Simulation summary

Formula; Space group; Theory; Atomic volume [A^3/atom]; experiment
half-Heusler TiNiSn; F-43m; MACE-MPA-0 (a learned potential that was trained on PBE), at its own relaxed structure and not DFT's; 17.5; volume = 17.44 Å³/atom (diffraction)
YbAgGe; P-62m; PBE0; 21.6; volume = 19.81 Å³/atom (diffraction)
YB4; P4/mbm; revTPSS; 10.0; volume = 10.16 Å³/atom (diffraction)
CdCl2-type NiCl2; R-3m; r²SCANh; 21.0; volume = 20.31 Å³/atom (diffraction)
X2-Y2SiO5; C2/c; HSEsol; 13.1; volume = 13.83 Å³/atom (diffraction)
zircon LuVO4; -; SCAN; 12.7; volume = 12.80 Å³/atom (298 K, diffraction)
Nowotny–Juza LiZnP; -; RPBE; 16.4; volume = 16.08 Å³/atom (diffraction)
kosmochlor (NaCrSi2O6); -; PBE+D3; 10.6; volume = 10.50 Å³/atom (297 K, diffraction)